Formula & Symmetry & experiment & Theory & Remark & Result \\
\hline
Sr2NbMoO6 (strontium niobium molybdenum oxide) & C2/m & - & r2SCAN+rVV10 & - & max. atomic moment 1.35 μ_B; saturation magnetization 0.00 T; energy advantage of parallel spin alignment over the best alternative arrangement -167 meV per magnetic atom \\
Ba16LaMn7O32 (barium lanthanum manganese oxide) & C2/m & - & r2SCAN+U & the magnetic order is undecided & max. atomic moment 2.68 μ_B; saturation magnetization 0.00 T; energy advantage of parallel spin alignment over the best alternative arrangement -16 meV per magnetic atom \\
MoAg8Ge7Si8P24 & Cm & - & r²SCAN & the magnetic order is undecided & max. atomic moment 0.39 μ_B; saturation magnetization 0.00 T; absolute value of the spin polarization at EF 0.00 %; energy advantage of parallel spin alignment over the best alternative arrangement -3 meV per magnetic atom \\
Mn8Ge (manganese germanide) & Fmmm & - & r²SCAN & the magnetic order is undecided & max. atomic moment 3.80 μ_B; saturation magnetization 0.00 T; absolute value of the spin polarization at EF 0.00 % \\
Ca3SnV12O32 (calcium tin vanadium oxide) & P1 & - & HSE06 & the magnetic order is undecided & max. atomic moment 0.77 μ_B; saturation magnetization 0.07 T; energy advantage of parallel spin alignment over the best alternative arrangement 1 meV per magnetic atom \\
Ba8Sr23VO32 (barium strontium vanadium oxide) & P4/mmm & - & r²SCAN & the magnetic order is undecided & max. atomic moment 2.38 μ_B; saturation magnetization 0.03 T; energy advantage of parallel spin alignment over the best alternative arrangement 0.0 meV per magnetic atom \\
V-Al compound V2Al & Fmmm & - & r²SCAN & the magnetic order is undecided & max. atomic moment 0.52 μ_B; saturation magnetization 0.00 T; absolute value of the spin polarization at EF 0.00 %; energy advantage of parallel spin alignment over the best alternative arrangement -1 meV per magnetic atom \\
Hf3Al2N (hafnium aluminum nitride) & P4_132 & - & r²SCAN & the magnetic order is undecided & max. atomic moment 0.05 μ_B; saturation magnetization 0.05 T; absolute value of the spin polarization at EF 42 %; energy advantage of parallel spin alignment over the best alternative arrangement 2 meV per magnetic atom \\
Ag24P36H & C2/m & - & r²SCAN & the magnetic order is undecided & max. atomic moment 0.07 μ_B; saturation magnetization 0.01 T \\
Fe10O11 (iron oxide) & P-1 & - & r2SCAN+U & - & max. atomic moment 3.94 μ_B; saturation magnetization 0.00 T; energy advantage of parallel spin alignment over the best alternative arrangement -54 meV per magnetic atom \\
Lu2Mn2O7 & Fd-3m & saturation moment per atom = 0.4727 μB (powder, 5 K, magnetization versus field) & HSE06 & - & max. atomic moment 2.68 μ_B; saturation magnetization 0.60 T; energy advantage of parallel spin alignment over the best alternative arrangement 6 meV per magnetic atom \\
Ni-Pd compound NiPd3 & I4/mmm & - & r²SCAN & - & max. atomic moment 1.11 μ_B; saturation magnetization 0.40 T; absolute value of the spin polarization at EF 75 %; energy advantage of parallel spin alignment over the best alternative arrangement 35 meV per magnetic atom \\